Within HISS, CoC2N2S2 [C2/m] is found to have a net magnetic moment μ of 0.4 μB/atom.
Within rVV10, Sc6AlN7 [Immm] (remark: doubtful: it includes the strain energy of another functional's geometry) is found to have a ΔHf of -1.9 eV per atom.
La2PSe [P4/mmm] was studied in optPBE-vdW, where its DOS within ~0.2 eV of EF equals 0.421 states/eV per atom, its ⟨vF⟩ equals 6.131 10⁵ m/s, its polarization-averaged intraband plasma energy equals 3.953 eV, its intraband plasma frequency ωp (E ∥ ab) equals 3.944 eV, its intraband plasma frequency ωp (E ∥ c) equals 3.971 eV and its (ρλ)_avg over directions equals 20.53 10⁻¹⁶ Ω m².
Within PBEsol, Ag2ZnSnS2Se2 [Fmm2] (remark: without LO-TO splitting) is found to have a highest-frequency Γ mode without LO–TO splitting of 307 cm-1.
LaGaSe2 [Pmn21] was studied in AM05, where its ΔHf equals -1.4 eV per atom.
B8P3As4Sb [Pm] was studied in r2SCAN, where its ΔHf equals -0.1 eV per atom.
InAl2NAs2 [Cm] was studied in PBEsol, where its DOS within ~0.2 eV of EF equals 0.092 states/eV per atom, its VRH shear modulus G equals 40.40 GPa, its Hill-averaged Young's modulus equals 104.9 GPa, its VRH Poisson's ratio equals 0.298, its estimated Vickers hardness (empirical correlation) equals 6.101 GPa and its longitudinal wave speed cL in a polycrystal equals 5.410 km/s.
Experimentally, unstrained SiP (Cmc21) has a band gap of 1.71 eV. SiP [R-3m] (+2% biaxial strain in the (0001) plane, other dimensions held) was studied in HSE06+D3(BJ), where its theoretical Eg^dir equals 2.340 eV.
Within HSE06, Mg2Zn4SSe2Te3 [Pm] is found to have a theoretical band gap of 2.1 eV.
YAgGe2S4 [P2/m] was studied in TM (remark: doubtful), where its electron effective mass m* equals 0.62 m0.
Within PBEsol, Rb2Ca2AsSb [P4mm] is found to have a VRH shear modulus G of 10.76 GPa, a Hill-averaged Young's modulus of 27.46 GPa, a C11 of 42.61 GPa, a C12 of 4.93 GPa and a C13 of 14.21 GPa.
V6B3C [Amm2] (fixed Mo6B3C cell) was studied in PBEsol, where its lowest ω_opt(Γ) (< 0 if imaginary) equals 190.1 cm-1.
Within r2SCAN, Zr2Mo3Ir [R-3m] ([11-20]–[1-100] shear strain: +1.5%) is found to have a DOS within ~0.2 eV of EF of 0.721 states/eV per atom, a strain-induced change in total energy of 0.828 meV atom⁻¹ and a shear stress component of 0.990 GPa.
Cd4SnS4Te [R3m] was studied in PBEsol (remark: without LO-TO splitting), where its highest-frequency Γ mode without LO–TO splitting equals 247 cm-1.
Within r2SCAN, SrCa2MgO4 [Cmmm] is found to have a mass per unit volume of 3.958 g/cm3, a mean nearest-neighbor separation of 2.320 Å, a lattice constant a of 6.736 Å, a lattice constant b of 9.510 Å, a lattice constant c of 3.355 Å and a mean separation ⟨d⟩ between calcium and its 6 closest neighbors of 2.381 Å.
Within HISS, VPd2Pt [P4/mmm] ((100) plane strained biaxially by -0.8%) is found to have a theoretical band gap of 0.0 eV.
CrCu2Pd [P4/mmm] (fixed CrPt2Pd cell) was studied in r2SCAN (remark: without LO-TO splitting), where its highest-frequency Γ mode without LO–TO splitting equals 196 cm-1.
Within r2SCAN, KScO2 [P63/mmc] is found to have a lowest ω_opt(Γ) (< 0 if imaginary) of 73.94 cm-1, an average lattice thermal conductivity at 300 K of 10.56 W/m-K, a κ_lat ⊥ c at 300 K of 12.09 W/m-K, a lattice thermal conductivity in the c direction at 300 K of 7.518 W/m-K and an average lattice thermal conductivity of the isotopically pure crystal at 300 K of 10.64 W/m-K.
Within optB86b-vdW, Ra3BaO4 [Cmmm] (remark: doubtful) is found to have a hole effective mass mh* harmonically averaged over directions of 0.913 m0.
Within optB86b-vdW, NbTi2CN2 [Amm2] (remark: doubtful: it includes the strain energy of another functional's geometry) is found to have a ΔHf of -1.1 eV per atom.
H2HgNCl [Pmma] (+0.5% strain applied along the [010] axis) was studied in G0W0+BSE, where its binding energy of the first direct exciton equals 0.572 eV and its index of refraction at 589 nm (excitons included) equals 1.926.
Within r2SCAN, BaCdS2O8 [R-3] is found to have a lowest ω_opt(Γ) (< 0 if imaginary) of 82.63 cm-1, a mean clamped-ion dielectric constant of 2.798, a directionally averaged long-wavelength refractive index of 1.673 and an optical anisotropy Δn (ne − no) of -0.018.
Within GW (G0W0@r2SCAN), GaAl2As3 [C2221] is found to have a theoretical Eg^dir of 2.050 eV.
Within r2SCAN, NiB [P63/mmc] (remark: without LO-TO splitting) is found to have a highest-frequency Γ mode without LO–TO splitting of 985 cm-1.